Simulation summary

DFT-HSE06 run on Al1 Cu1 S1 Se1 [I212121, orthorhombic] finished: calculated band-gap energy = 2.63 eV
r²SCAN+rVV10 run on Bi2 Mg2 Yb1 [P-3m1, trigonal] finished: bulk modulus B_0 = 42 GPa [measured: bulk modulus = 37.6 GPa (synchrotron XRD in a diamond anvil cell)]
r²SCAN+rVV10 run on As4 Ga2 Mg1 Sn1(110) slab [I-4, tetragonal] (remark: may be polar) finished: surface energy σ = 0.83 J m⁻²
the study of a defect in DD-RSH-CAM (with r²SCAN+rVV10's lattice and size correction) run on Ge1 Te6 Ti1 [C2/m, monoclinic], H at an interstitial site (H_i) finished: donor level below the CBM (DD-RSH-CAM) = 0.04 eV, defect acceptor level above the VBM (DD-RSH-CAM) = 0.53 eV, DD-RSH-CAM energy separation between the deepest defect level and the nearer of the VBM and CBM = 0.04 eV, DD-RSH-CAM defect formation energy of the +1 hydrogen interstitial at the valence band edge (relative to gaseous H2) = 1.30 eV
r²SCAN+rVV10 run on As3 Ba1 Sr1 [Pnna, orthorhombic] finished: elastic shear modulus = 21 GPa, Young's modulus (Y) = 55 GPa
r²SCAN+D4 run on HfBi [P4/nmm] finished: calculated density = 12.03 g/cm³, N(E_F) = 0.546 per eV per atom
r²SCAN+rVV10 run on Bi1 In2 Sb1 [I-42d, tetragonal] (remark: 75% if the elements aren't told apart) finished: dominant facet family's share of the equilibrium crystal shape (ECS) area = 52 %
DFT-r2SCAN run on Cu2 Mg1 [Fd-3m, cubic] finished: enthalpy of formation = -0.13 eV atom⁻¹ [measured: formation enthalpy = -35 kJ/mol (C15)]
r²SCAN+rVV10 run on Aurivillius-phase Bi2W2O9 [Pbcn, orthorhombic] finished: atomic volume = 13.3 Å^3/atom [measured: volume = 13.41 Å³/atom (298 K, diffraction)]
the study of doping limits (r²SCAN, against HSE06's band edges) run on Ag1 Cu2 Nb1 Se4 [P-42m, tetragonal] finished: E_C − E_F at the n-type doping limit = 0.53 eV, E_F − E_V at the p-type doping limit = -0.17 eV
r²SCAN+rVV10 run on SrInSnH [P3m1], (11-20) surface finished: surface energy σ = 0.79 J m⁻²
DFT-r2SCAN run on Cu2 Ge1 S3 [Imm2, orthorhombic] finished: elastic shear modulus = 36 GPa, Young's modulus (Y) = 94 GPa
DFT-r2SCAN run on Al1 Li1 O2 [I41/amd, tetragonal] finished: atomic volume = 7.8 Å^3/atom [measured: Al1 Li1 O2 (P41212): volume = 10.52 Å³/atom (diffraction)]
DFT-HSE06 run on Ga2 N4 Sr3 [Pnna, orthorhombic] finished: calculated band-gap energy = 2.78 eV
DFT-HSE06 run on Ag2 Ba1 O2 [I41/amd, tetragonal], neutral O monovacancy (VO), at the O-rich extreme finished: formation energy E_f = 2.58 eV
DFT-r2SCAN run on Ge32 P1 Se31 [Pm-3m, cubic] finished: calculated density = 5.68 g/cm³, energy above the lowest-energy combination of other phases = 105 meV/atom, cohesive energy (E_coh) = 3.34 eV atom⁻¹, N(E_F) = 0.12 per eV per atom